Calculated properties

Within DFT (r2SCAN), ordered Ta0.5Nb0.5Co3 in P4/mmm, no. 123 (superlattice with 2/2 periodicity) is found to have a crystal density of 11.15 g/cm3, an average nearest-neighbor distance of 2.546 Å, a cell length a of 3.602 Å, a lattice parameter c of 14.41 Å, a Ta–neighbour distance averaged over the 12 closest atoms of 2.547 Å and a Nb–neighbour distance averaged over the 12 closest atoms of 2.546 Å. Within DFT (r2SCAN), ordered Ba0.5Ca0.5Si2 in P6/mmm, no. 191 (superlattice with 2/2 periodicity) is found to have a ΔHf of -0.36 eV atom⁻¹. Within HSE06+D3(BJ), ZrSnSSe3 in Cm, no. 8 is found to have an atomic volume of 23.9 Å^3/atom. Within AM05, IrPb2 in Fm-3m is found to have a DOS near EF (about ±0.4 eV) of 0.456 states/eV per atom. In the lab, Y2O3 (Ia-3) shows a Poisson's ratio of 0.299 (polycrystal, 99.7% dense, ultrasonic), a longitudinal speed of sound of 6.876 km/s (polycrystal, 99.99% dense, ultrasonic pulse-echo) and a Debye temperature of 460 K (approximate). In the lab, Y2O3 (cubic, Ia-3) shows a transverse speed of sound of 3.609 km/s (polycrystal, 298 K, resonance). Within SevenNet-0 (machine-learned potential), A-type Y2O3 in P-3m1, no. 164 is found to have a C44 of 64.94 GPa, a Poisson's ratio νH in the Hill approximation of 0.379, a polycrystalline longitudinal sound velocity of 5.954 km/s, a S-wave velocity of the polycrystalline material of 2.632 km/s and a ΘD (elastic) of 367.7 K. ordered Ag2In0.5Ga0.5 in C2/m, no. 12 (superlattice with 2/2 periodicity) was studied in hybrid DFT (HSE06), where its ΔHf equals -0.05 eV atom⁻¹. Within DFT (PBEsol), Pd2AuZn in P4/mmm, no. 123 is found to have a C33 of 194.4 GPa, a C44 of 92.20 GPa, a Poisson's ratio νH in the Hill approximation of 0.393, a polycrystalline longitudinal sound velocity of 4.142 km/s, a S-wave velocity of the polycrystalline material of 1.737 km/s and a ΘD (elastic) of 237.7 K. Within DFT (LDA), CoNiSi2 in Pmn2_1, no. 31 (superlattice with 2/2 periodicity) is found to have a DOS near EF (about ±0.4 eV) of 0.421 states/eV per atom.